HgSbAs [R3m, rhombohedral] by r²SCAN+rVV10 -> shear modulus 10 GPa, elastic modulus 26 GPa
Lu<sub>2</sub>NiAg [P4/mmm, tetragonal] by DFT (r2SCAN) -> v<sub>F</sub> (rms) 6.35 10⁵ m/s, ω<sub>p</sub>,a 5.78 eV, ħω_p,b 5.78 eV, c-axis plasma energy ħω_p 5.49 eV
L21 MgNi<sub>2</sub>Sb by DFT-PBEsol -> volume 14.1 Å³/atom; vs expt.: volume 13.84 Å³/atom (diffraction)
monoclinic HfO2 [P21/c] by DD-RSH-CAM with spin-orbit coupling -> calculated DD-RSH-CAM direct–fundamental gap difference E<sub>g</sub>,dir − E<sub>g</sub> 0.08 eV
Zn<sub>2</sub>Sn<sub>2</sub>As<sub>3</sub>N [C2, monoclinic] by r²SCAN+rVV10 -> volume 21.4 Å³/atom
Y4AlSe3 [Pm-3m], (100) surface, sites: 1 by RPA, on RPBE's structures -> adsorption energy ΔE<sub>ads</sub> of N at the random-phase approximation (RPA) level -0.80 eV
RbKTe<sub>2</sub> [Pmc2<sub>1</sub>, orthorhombic] by hybrid DFT (HSE06) -> calculated E<sub>g</sub> (direct) 1.68 eV, calculated band gap including spin-orbit coupling 1.52 eV
Li<sub>2</sub>BaSnS<sub>4</sub> [I-42m, tetragonal], (1 0 0) facet by DFT (r2SCAN) -> specific surface energy 0.47 J m-2
Li2(BF4)F [C2/c] by DFT (r2SCAN) -> volume 13.0 Å³/atom
CuInSiS4 [I-4] by r²SCAN+rVV10 -> volume 21.4 Å³/atom
Nb<sub>3</sub>AlC<sub>2</sub> [P6<sub>3</sub>/mmc, hexagonal], compare: elements by DFT-PBEsol -> V<sub>PBEsol</sub> 13.20 Å³/atom, PBEsol formation enthalpy ΔH<sub>f</sub> at 0 K -0.625 eV atom⁻¹
Sc<sub>6</sub>SbS<sub>5</sub> [C2/m, monoclinic] by DFT (r2SCAN) -> bulk elastic modulus 96 GPa
Ta<sub>2</sub>NbC<sub>2</sub> [C2/c, monoclinic], interstitial Co atom by DFT (r2SCAN) -> single-atom cobalt binding energy in the host -2.85 eV, volume occupied by a single inserted Co atom 12.1 Å^3, change in total magnetic moment of the cell on adding one Co atom 0.00 μ_B
La<sub>2</sub>Al<sub>4</sub>O<sub>9</sub> [Pbam, orthorhombic], (1 1 1) facet by DFT (r2SCAN) -> VBM depth below vacuum 5.78 eV
Y<sub>6</sub>InSi<sub>2</sub> [Immm, orthorhombic], (1 1 1) facet by DFT (r2SCAN) -> specific surface energy 1.15 J m-2
In<sub>3</sub>VO<sub>6</sub> [R-3, rhombohedral] by hybrid DFT (HSE06) -> ΔH<sub>f</sub> -1.89 eV atom⁻¹